1. NbSe2 in P63/mmc: PBE+D3(BJ) a-axis length 3.422 angstrom, c lattice constant 24.25 angstrom, crystal density 6.775 g/cm³, nearest-neighbor distance averaged over all atoms 2.594 angstrom, average layer-to-layer distance 6.061 angstrom; vs measured: a = 3.44, c = 25.24 Å (4H, phase reported at Nb excess x 0.05-0.17); NbSe2 (2H, P63/mmc): density 6.3 g/cm³
2. K2ReI3Cl3 in Fmm2: DFT (PBE) calculated bandgap energy 0.77 eV
3. PtNiGeSi in Pmn21, (100) surface, 3.6-Å-thick slab: SevenNet-l3i5 (machine-learned potential) γ_surf 0.95 J/m²
4. orthorhombic GeS, sheet, 4L: DFT-LDA electron affinity 3.89 eV; vs measured: GeS (Pnma): electron affinity 4.11 eV (photoemission ionisation energy minus band gap)
5. ordered Ge1.5Si1.5N4 in R-3m, Sb incorporated on the Si sublattice (4-fold site), 1/6 substitution: DFT (PBE) calculated largest spacing between adjacent energy levels near the Fermi level 1.587 eV, calculated E_gap (HOMO-LUMO) 0.000 eV
6. Sr4Hf2ZrSnO12 in P2/m: DFT (PBEsol) enthalpy of formation -3.20 eV atom⁻¹
7. cubic InN, Ge incorporated on the N sublattice, 1/16 substitution: vdW-DF-C09 (remark: doubtful: it includes the strain energy of another functional's geometry) substitution energy E_sub 2.94 eV
8. beta-MoSi2, (0001) surface, 10.9-Å-thick slab: PET-OMAD-S (machine-learned potential) γ_surf 1.89 J/m²
9. YSi2TaO8 in I-4m2, neutral interstitial H, calculated in a cell of 36 atoms: DFT (PBE) largest displacement of a host atom 0.517 angstrom
10. C in R-3, (10-11) surface, 4.0-Å-thick slab passivated with hydrogen: HSE06@PBE electron affinity 0.85 eV
11. SnGeSi14 in P-42m, Ga substituting for Si (site 5 of 5), 1 in 28: DFT (PBE) a-axis length 5.537 angstrom, c lattice constant 11.23 angstrom, mean distance between the dopant and its 4 nearest neighbours 2.441 angstrom, volume change per atom 0.526 %
12. BaNbO3 in Pm-3m: DFT-LDA near-Fermi-level density of states (DOS, window half-width ≈ 0.4 eV) 0.233 states/eV per atom
13. TaWN2 in Pmm2, C substituting for N (next to 6 Ta), 1 in 12: DFT (PBE) near-Fermi-level density of states (DOS, window half-width ≈ 0.4 eV) 0.359 states/eV per atom
14. RuCo2 in C2/m, (001) surface, 11.4-Å-thick slab: SevenNet-l3i5 (machine-learned potential) γ_surf 3.26 J/m²
15. InBNSb in P3m1: DFT (PBEsol) a-axis length 3.598 angstrom, c lattice constant 6.120 angstrom, crystal density 6.327 g/cm³, nearest-neighbor distance averaged over all atoms 1.892 angstrom, minimum atomic pair distance r_min 1.524 angstrom
16. InGa2P3 in I-4m2, neutral interstitial H, relative to the pure elements, supercell of 30 atoms: PET-OMat-S (machine-learned potential) defect formation enthalpy ΔHf 1.04 eV